[HSE06] α-GeTe: calculated largest energy gap near the Fermi level = 0.729 eV, calculated ε(lowest unoccupied) − ε(highest occupied) = 0.729 eV; vs expt.: band gap = 0.6 eV (distorted rock salt)
[r2SCAN] Bi2SSe2, two-dimensional crystal: calculated largest energy gap near the Fermi level = 1.316 eV, calculated ε(lowest unoccupied) − ε(highest occupied) = 1.316 eV
[PBEsol] HfGeO4 (I41/a), Te substituting for Hf, 1 in 4: calculated largest energy gap near the Fermi level = 3.297 eV, calculated ε(lowest unoccupied) − ε(highest occupied) = 3.297 eV
[HSE06] ordered Ga0.2Al0.8P0.4As0.6 (Cm, monoclinic), indium substitutional on aluminum (site 3 of 4), 1 in 12: calculated largest energy gap near the Fermi level = 2.167 eV, calculated ε(lowest unoccupied) − ε(highest occupied) = 2.167 eV
[DD-RSH-CAM] YLu2TaO7 (Cmcm, orthorhombic), neutral lutetium-on-yttrium antisite defect, 44-atom cell: calculated largest energy gap near the Fermi level = 6.358 eV, calculated ε(lowest unoccupied) − ε(highest occupied) = 6.358 eV
[HSE06] ordered Sn0.0625Ge0.875Si0.0625 (R3m, rhombohedral), neutral hydrogen in an interstitial position, 48-atom cell: calculated largest energy gap near the Fermi level = 0.308 eV, calculated ε(lowest unoccupied) − ε(highest occupied) = 0.000 eV
[DD-PBE0] chalcopyrite CuGaS2, titanium substitutional on gallium, 10% Ti: calculated largest energy gap near the Fermi level = 1.676 eV, calculated ε(lowest unoccupied) − ε(highest occupied) = 1.676 eV, M_tot per cell = 1 μB, largest single-site spin moment (m_max) = 0.804 μB; vs expt.: undoped CuGaS2 (chalcopyrite, I-42d): band gap = 2.43 eV
[r2SCAN+D4] KNa2BO3 (Pmmn, orthorhombic): calculated largest energy gap near the Fermi level = 3.686 eV, calculated ε(lowest unoccupied) − ε(highest occupied) = 3.686 eV
[LDA] SbSeCl (P21/m, monoclinic), neutral selenium-site vacancy, 24-atom cell: calculated largest energy gap near the Fermi level = 0.959 eV, calculated ε(lowest unoccupied) − ε(highest occupied) = 0.959 eV
[HSE06] Mg2CdTe3 (Cc), P substituting for Te (site 1 of 3), 1 in 18 (remark: doubtful: a missing or small moment may come from starting with too little spin, or none): calculated largest energy gap near the Fermi level = 2.580 eV, calculated ε(lowest unoccupied) − ε(highest occupied) = 0.000 eV
[RS-DDH] CsKS (P4/nmm, tetragonal): calculated largest energy gap near the Fermi level = 4.288 eV, calculated ε(lowest unoccupied) − ε(highest occupied) = 4.288 eV
[r2SCAN+D4] PbFCl-type CaHCl (P4/nmm), neutral Cl vacancy, 48-atom cell: calculated largest energy gap near the Fermi level = 3.009 eV, calculated ε(lowest unoccupied) − ε(highest occupied) = 1.011 eV
[HSE06] ordered BeZnS0.5Te1.5 (P-4m2, tetragonal), neutral tellurium-on-beryllium antisite defect, 32-atom cell: calculated largest energy gap near the Fermi level = 0.801 eV, calculated ε(lowest unoccupied) − ε(highest occupied) = 0.801 eV
[HSE06] ordered Mg0.125Cd0.5Hg0.375S (P3m1, trigonal): calculated largest energy gap near the Fermi level = 1.329 eV, calculated ε(lowest unoccupied) − ε(highest occupied) = 1.329 eV
[DD-r2SCANH] MgAg2GaF7 weberite, bromine substitutional on fluorine (next to 1 Ga), 1 in 28: calculated largest energy gap near the Fermi level = 5.939 eV, calculated ε(lowest unoccupied) − ε(highest occupied) = 5.939 eV
[evGW0@r2SCAN] ordered Zr0.5Ti0.5FeIrAl (P-4m2, tetragonal), ruthenium substitutional on iron, 1 in 8: calculated largest energy gap near the Fermi level = 0.896 eV, calculated ε(lowest unoccupied) − ε(highest occupied) = 0.896 eV
[HSE06] Ag3PO4 (P-1), Pb substituting for Ag (4-fold site), 1 in 12: calculated largest energy gap near the Fermi level = 0.982 eV, calculated ε(lowest unoccupied) − ε(highest occupied) = 0.000 eV
[DD-RSH-CAM] ordered Ge0.125Si0.875 (P-4m2, tetragonal), neutral germanium-site vacancy, 64-atom cell (remark: doubtful): calculated largest energy gap near the Fermi level = 0.238 eV, calculated ε(lowest unoccupied) − ε(highest occupied) = 0.238 eV, M_tot per cell = 0.000 μB
[GAM] Cd3Zn5S4Se4 (P3m1), P substituting for Se (site 1 of 4), 1 in 12: calculated largest energy gap near the Fermi level = 0.775 eV, calculated ε(lowest unoccupied) − ε(highest occupied) = 0.000 eV
[HSE06] double perovskite Ba2YSbO6, indium substitutional on yttrium, 1 in 4: calculated largest energy gap near the Fermi level = 4.597 eV, calculated ε(lowest unoccupied) − ε(highest occupied) = 4.597 eV
[DD-r2SCANH] stishovite (SiO2) (P42/mnm), P substituting for Si, 1 in 8 (remark: doubtful: a hybrid seldom loses a moment, so this one has probably kept a false state from its start): calculated largest energy gap near the Fermi level = 4.709 eV, calculated ε(lowest unoccupied) − ε(highest occupied) = 0.000 eV, M_tot per cell = 0.000 μB, largest single-site spin moment (m_max) = 0.000 μB; vs expt.: undoped SiO2 (P42/mnm): optical gap = 8.75 eV (single crystal, 290 K, optical absorption threshold)
[HSE06] ZrV2O7 (Pa-3), Br substituting for O (next to 1 V), 1 in 28: calculated largest energy gap near the Fermi level = 2.129 eV, calculated ε(lowest unoccupied) − ε(highest occupied) = 2.129 eV, M_tot per cell = 1 μB, largest single-site spin moment (m_max) = 0.729 μB; vs expt.: undoped ZrV2O7 (Pa-3): optical gap = 2.05 eV (ceramic, 298 K, UV-vis absorption)
[HSE06] Hg3Se2Te (Pmm2), neutral Se vacancy (site 2 of 3), 24-atom cell: calculated largest energy gap near the Fermi level = 0.298 eV, calculated ε(lowest unoccupied) − ε(highest occupied) = 0.298 eV
[PBEsol] Ga3Al3PSb5 (Pmm2, orthorhombic), arsenic substitutional on antimony (site 4 of 5), 1 in 10: calculated largest energy gap near the Fermi level = 0.383 eV, calculated ε(lowest unoccupied) − ε(highest occupied) = 0.383 eV
[LDA] Sb2Se2Te (R-3m, rhombohedral), mercury substitutional on antimony, 1 in 14: calculated largest energy gap near the Fermi level = 0.462 eV, calculated ε(lowest unoccupied) − ε(highest occupied) = 0.000 eV
[PBEsol] LaInO3 (P21/m, monoclinic): calculated largest energy gap near the Fermi level = 2.405 eV, calculated ε(lowest unoccupied) − ε(highest occupied) = 2.405 eV
[HSE06] Ga3Al4P7 (Imm2, orthorhombic), zinc substitutional on aluminum (site 1 of 2), 1 in 8: calculated largest energy gap near the Fermi level = 2.076 eV, calculated ε(lowest unoccupied) − ε(highest occupied) = 0.000 eV
[HSE06] Mg2SiO4 (I-42d, tetragonal): calculated largest energy gap near the Fermi level = 6.216 eV, calculated ε(lowest unoccupied) − ε(highest occupied) = 6.216 eV; vs expt.: Mg2SiO4 (Pnma): optical gap = 8.4 eV (optical absorption and reflectivity)
[DSH] K2GeSe3 (P-1, triclinic): calculated largest energy gap near the Fermi level = 3.857 eV, calculated ε(lowest unoccupied) − ε(highest occupied) = 3.857 eV
[HSE06] Lu2Sn2O7 (Fd-3m, cubic), strontium substitutional on lutetium, 1 in 8 (remark: doubtful: the moment doesn't fit the electron count, so bands are partly filled on this k-mesh): calculated largest energy gap near the Fermi level = 4.241 eV, calculated ε(lowest unoccupied) − ε(highest occupied) = 0.000 eV, M_tot per cell = 0.751 μB, largest single-site spin moment (m_max) = 0.085 μB
[HSE06] Mg6TiO8 (Fm-3m, cubic), neutral interstitial titanium, 30-atom cell: calculated largest energy gap near the Fermi level = 2.885 eV, calculated ε(lowest unoccupied) − ε(highest occupied) = 1.816 eV, M_tot per cell = 2 μB, largest single-site spin moment (m_max) = 0.821 μB
[r2SCAN] InGaZnO4 (R3m, rhombohedral), tantalum substitutional on gallium, 1 in 4: calculated largest energy gap near the Fermi level = 1.766 eV, calculated ε(lowest unoccupied) − ε(highest occupied) = 0.000 eV; vs expt.: undoped InGaZnO4 (R-3m): band gap = 3.5 eV (single crystal)